DFT results

| crystal | symmetry | system | functional | result | measured |
|---|---|---|---|---|---|
| BSe | R3m | - | r2SCAN+rVV10 | theoretical energy band gap 2.03 eV | - |
| SnZnHf2O6 | R3 | - | MS2 | electron effective mass 1.22 mₑ | - |
| Mo3Se2S2 | C2/m | - | GGA-PBEsol | theoretical energy band gap 0.00 eV | - |
| K$_2$Al$_2$S$_3$Te | C2 | - | GGA-PBEsol | electron effective mass 0.29 mₑ | - |
| rhombohedral Al$_4$C$_3$ | - | - | SOGGA | direction-averaged hole mass m$_h$ (harmonic mean) 0.732 mₑ | - |
| Y$_4$LaSb$_5$ | I4/m | - | MACE-MPA-0 (machine-learned potential) | formation energy per atom -1.18 eV per atom | - |
| InGaSSe | - | sheet, -0.75% biaxial strain in its plane | HSE06@PBE | CBM depth below vacuum 3.34 eV | - |
| Kr | Fm$\bar{3}$m | - | TASK | electron effective mass 0.54 mₑ | Kr (solid, Fm-3m): electron mass 0.5 m_e (from Wannier series of methyl iodide impurity, impurity absorption spectra) |
| C$_3$H$_6$O | P2$_1$/c | under an applied pressure of 3 GPa | HSE06+BSE | electron–hole binding energy of the lowest direct excitonic state 2.821 eV; first bright exciton energy E$_X$ 4.072 eV | - |
| RhSn2 | Fm-3m | - | rSCAN | cell volume per atom 21.4 Å3/atom | RhSn2 (I4/mcm): volume 19.25 Å³/atom (diffraction) |
| VB$_4$ | Immm | with the lattice vectors of NbB$_4$ | optB88-vdW | mean density of states in a window of roughly ±0.2 eV centred on E$_F$ 0.410 states/eV per atom | - |
| CoNiCuAl2 | P3m1 | - | WC | theoretical energy band gap 0.00 eV | - |
| K$_2$Au | P6/mmm | with the lattice vectors of K$_2$Cu | rMS-RPBEl | mean density of states in a window of roughly ±0.2 eV centred on E$_F$ 0.406 states/eV per atom; Fermi velocity averaged over the Fermi surface 6.205 10⁵ m/s | - |
| CuSnBiSb | Pm | - | HSE06 | mean density of states in a window of roughly ±0.2 eV centred on E$_F$ 0.277 states/eV per atom | - |
| stannite Cu2MnSnS4 | I-42m | -1% uniaxial strain along [001] | GGA-PBEsol | ⟨ε$_⊥$⟩ 0.390 % | - |
| BeAg2F4 | I-42m | - | OFR2 | cell volume per atom 13.5 Å3/atom | - |